[HSE06] α-bismuth orthotantalate: static dielectric constant = 49.3 [experiment: BiTaO4 (phase not stated): static permittivity = 43.5 (ceramic, microwave frequency)]
[r2SCAN] NaScTe₂ (I4₁/amd): static dielectric constant = 33.3
[r2SCAN] CaAg2S2 (P-3m1): static dielectric constant = 14.5
[r2SCAN] Ca₅In₂Sb₆ (Pbam): static dielectric constant = 19.9
[r²SCAN+rVV10] cubic double perovskite caesium silver indium bromide: static dielectric constant = 9.1
[r2SCAN] TlAu(CN)₄ (C2/m): static dielectric constant = 8.6
[r2SCAN] Rb2CaSn3O8 (R-3m): static dielectric constant = 8.1
[r2SCAN] Ba₂Nb₃VO₁₂ (P1): static dielectric constant = 30.8
[r²SCAN+rVV10] NaGeBr3 (R3c): static dielectric constant = 7.7
[r²SCAN+rVV10] LiSrAs (Pnma): static dielectric constant = 17.0
[LDA] perovskite praseodymium scandium oxide: static dielectric constant = 23.6 [experiment: PrScO3 (Pnma): static permittivity = 29 (film, along b, microwave microscopy)]
[r²SCAN+rVV10] KNaBe₂F₆ (C2/c): static dielectric constant = 6.4
[r2SCAN] delta-lithium metaaluminate: static dielectric constant = 14.4
[r2SCAN] CaLa₂O₄ (Fd-3m): static dielectric constant = 17.0
[r²SCAN+rVV10] ScTeCl (Cccm): static dielectric constant = 15.0
[r2SCAN] LiNdTi2O6 (Pbcm): static dielectric constant = 92.0 [experiment: Li0.5Nd0.5TiO3 (alloy): static permittivity = 75 (ceramic, microwave frequency)]
[r2SCAN] CsIF (I4/mmm): static dielectric constant = 10.5
[r²SCAN+rVV10] Zn₂(NH₂)F₃ (Pnma): static dielectric constant = 6.4
[r2SCAN] KScS₂ (R-3m): static dielectric constant = 13.0
[r2SCAN] ordered Na₀.₅Li₀.₅O (P6₃/mmc): static dielectric constant = 6.0
[r2SCAN] NaAgSe (P4/nmm): static dielectric constant = 19.5
[r2SCAN] Ba3CaF8 (Pm-3m): static dielectric constant = 8.5
[r²SCAN+rVV10] NaYHgS3 (P21/m): static dielectric constant = 14.4
[r²SCAN+rVV10] zirconium(II) bromide (C2/m): static dielectric constant = 11.8